DFT (PBEsol) predicts that delta-Pd$_2$Al$_3$ (ε$_{biax}$ = -1.5% in the (11-20) plane) has an atomic volume of 15.5 Å^3/atom.
PBE+D3 predicts that rhombohedral Cd$_2$PI (space group R3m, rhombohedral) has an atomic volume of 31.4 Å^3/atom.
WC gives tetragonal Ca$_2$NbSnO$_6$ (space group I4/m, tetragonal) a density of electronic states g(E) within roughly 0.2 eV on either side of the Fermi level of 0.192 states/eV per atom.
HSE06 hybrid DFT predicts that orthorhombic GaAlPSb (space group Pmm2, orthorhombic) (remark: doubtful: the step to a band edge, which was taken from another method's bands, may not hold here) has a computed direct band gap of 1.073 eV.
MACE-MPA-0 (machine-learned potential) gives SbAlP2 (space group R3m) a ΔH$_f$ of -0.12 eV per atom.
DFT (PBE) predicts that tetragonal FeMn$_2$CSn (space group P4/mmm, tetragonal) (+3% uniaxial deformation along [100], cell otherwise fixed) has a ⟨d$_{NN}$⟩ of 2.114 Å, a smallest first-neighbour distance of tin of 2.748 Å and a first-shell Sn bond distance (max.) of 2.789 Å.
MS2 gives tetragonal niobium digermanide (NbGe$_2$) (space group I4/mmm, tetragonal) a density of electronic states g(E) within roughly 0.2 eV on either side of the Fermi level of 0.297 states/eV per atom and a ⟨v$_F$⟩ of 7.117 10⁵ m/s.
DFT (PBEsol) predicts that hexagonal KSrCO$_3$F (space group P-6m2, hexagonal) (uniaxial strain ε = +4.5% along [0001]) has an atomic volume of 16.5 Å^3/atom. Experimentally, unstrained KSrCO3F (P-6m2) has a volume of 16.07 Å³/atom (293 K, diffraction).
PW91 predicts that orthorhombic IrCu$_3$Al$_8$ (space group C222, orthorhombic) (+3% equibiaxial strain in (001), other strain components zero) has a density of electronic states g(E) within roughly 0.4 eV on either side of the Fermi level of 0.409 states/eV per atom.
DFT (PBE) predicts that Ca2NBr (space group R-3m) (+2.25% biaxial strain in the (0001) plane) has a computed direct band gap of 2.401 eV.
GFN1-xTB (tight binding) predicts that kochkarite (PbBi$_4$Te$_7$) (space group P-3m1, trigonal) (ε$_{biax}$ = +0.75% in the (0001) plane) has an E$_{strain}$ of 0.525 meV atom⁻¹ and a mean in-plane stress σ$_∥$ (positive = tensile) of 0.366 GPa.
DFT-LDA gives tetragonal SrGdCuO$_4$ (space group I4mm, tetragonal) a length of lattice vector a of 3.719 Å, a unit cell dimension c of 11.98 Å, a ρ of 7.466 g/cm³ and a ⟨d$_{NN}$⟩ of 2.032 Å.
MACE-MPA-0 (machine-learned potential) predicts that Zr3Ag (space group Pm-3m) (remark: without LO-TO splitting) has a highest Γ-point phonon frequency of 177 cm^-1.
r2SCAN meta-GGA gives orthorhombic HfW$_3$S$_4$O$_4$ (space group Cmmm, orthorhombic) (remark: doubtful: it includes the strain energy of another functional's geometry) a ΔH$_f$ of -1.42 eV per atom.
DFT (PBE) predicts that tetragonal SiPdGe (space group P4/nmm, tetragonal) (remark: doubtful: it includes the strain energy of another functional's geometry) has a ΔH$_f$ of 0.07 eV per atom.
DFT (PBEsol) predicts that InGaAl₂O₆ (space group No. 8) (-0.75% (010) biaxial strain) has an atomic volume of 10.7 Å^3/atom.
r2SCAN meta-GGA predicts that orthorhombic Ru$_2$Co$_2$PdNi$_3$ (space group Pmm2, orthorhombic) (remark: doubtful: it includes the strain energy of another functional's geometry) has a ΔH$_f$ of 0.16 eV per atom.
DFT (PBEsol) predicts that 312 MAX phase Ti$_3$C$_2$Ge (uniaxial strain ε = -1% along [1-100]) has an atomic volume of 12.0 Å^3/atom.
PBE0@PBE gives monoclinic ZnCd$_2$WN$_4$ (space group Pc, monoclinic) (ε$_{biax}$ = +0.75% in the (001) plane) a computed E$_{gap}$ of 3.18 eV.
DFT (PBEsol) predicts that trigonal CdHgSSe (space group P3m1, trigonal) (uniaxial strain ε = +1.6% along [0001]) has a length of lattice vector a of 4.216 Å, a unit cell dimension c of 7.022 Å, a ρ of 6.513 g/cm³, a ⟨d$_{NN}$⟩ of 2.570 Å, a smallest first-neighbour distance of cadmium of 2.542 Å and a first-shell Cd bond distance (max.) of 2.623 Å.
DFT (PBE) gives monoclinic Ag$_5$CuSn$_2$ (space group Pm, monoclinic) (uniaxial strain ε = -1% along [100]) a density of electronic states g(E) within roughly 0.2 eV on either side of the Fermi level of 0.249 states/eV per atom.
Stillinger-Weber (force field) gives Hg3ZnSSe3 (space group R3m) a second-order elastic constant C$_{44}$ of 20.69 GPa, a Hill-averaged Poisson ratio of 0.334, a v$_L$ (polycrystal) of 3.446 km s⁻¹, a polycrystalline shear wave velocity of 1.721 km s⁻¹ and a Debye temperature derived from elastic moduli of 194.1 K.
PET-MAD-S 1.6+D3(BJ) (machine-learned potential) predicts that MgZnO2 (space group P-4m2) (-1.2% biaxial strain in the (100) plane) has an E$_{strain}$ of 2.428 meV atom⁻¹ and a mean in-plane stress σ$_∥$ (positive = tensile) of -2.703 GPa.
HSE06 hybrid DFT gives Pb3S2Se (space group P-3m1) a computed direct band gap of 0.898 eV.
DFT (PBEsol) gives cubic calcium hafnium oxide (CaHfO$_3$) (space group Pm-3m, cubic) (lattice parameters set to CaTiO$_3$ values) a computed direct band gap of 3.718 eV.
r²SCAN+D3(BJ) gives tetragonal ordered Cd$_{0.5}$Hg$_{0.5}$S (space group P-4m2, tetragonal) a bulk modulus of 62 GPa.
DFT (PBE) predicts that trigonal B$_2$CSe (space group P3m1, trigonal) has an electron effective mass of 0.85 m_e.
DFT (PBE) gives cubic wolfram (W) (space group Fm-3m, cubic) an atomic volume of 16.4 Å^3/atom. Experimentally, W (Im-3m) has a volume of 15.85 Å³/atom (diffraction).
PW91 gives CuPt-type In$_{0.5}$Al$_{0.5}$P (remark: doubtful: it includes the strain energy of another functional's geometry) a ΔH$_f$ of -0.43 eV per atom.
PET-OMat-S (machine-learned potential) predicts that trigonal PtNi$_2$ (space group P-3m1, trigonal) has an atomic volume of 12.7 Å^3/atom.
PET-OMat-S (machine-learned potential) predicts that TaHfC2 (space group P4/mmm) has an isotropic shear modulus μ (Hill approximation) of 193.1 GPa, a VRH-averaged elastic modulus E of 468.2 GPa, a second-order elastic constant C$_{11}$ of 515.8 GPa, a second-order elastic constant C$_{12}$ of 181.9 GPa, a second-order elastic constant C$_{13}$ of 111.8 GPa and a second-order elastic constant C$_{33}$ of 598.1 GPa. Measurements on TaHfC2 (alloy, Fm-3m) find a Young's modulus of 549 GPa (95.7% dense).
DFT (PBEsol) gives orthorhombic VTa$_2$NbO$_8$ (space group Cmmm, orthorhombic) (ε$_{biax}$ = -2% in the (010) plane) a density of electronic states g(E) within roughly 0.4 eV on either side of the Fermi level of 0.458 states/eV per atom, a spin polarization around the Fermi energy of 24.10 %, a maximum spin magnetic moment on a single atom of 1.910 μ_B and a mean in-plane stress σ$_∥$ (positive = tensile) of -11.86 GPa.